hexagonal MoPb<sub>2</sub> [P6<sub>2</sub>22] / DFT-PBEsol / mass per unit volume: 13.14 g cm⁻³ / mean NN distance: 2.948 Å / cell length a: 5.447 Å / c: 7.527 Å / ⟨d<sub>NN</sub>⟩ (Pb site, 10-fold coordination): 3.075 Å
cubic BaZrO3 [Pm-3m] / HSE06@PBE / calculated minimum direct band gap: 5.301 eV; vs experimental value: smallest direct gap = 4.89 eV (cubic perovskite, UV-visible transmittance)
GeSiO4 [C2] / rigid-ion Morse (force field) / volume: 18 Å^3/atom
tetragonal EuIr<sub>2</sub>Pb<sub>2</sub> [P4/nmm] / PBE+U / magnetic moment per atom: 1.4 μB/atom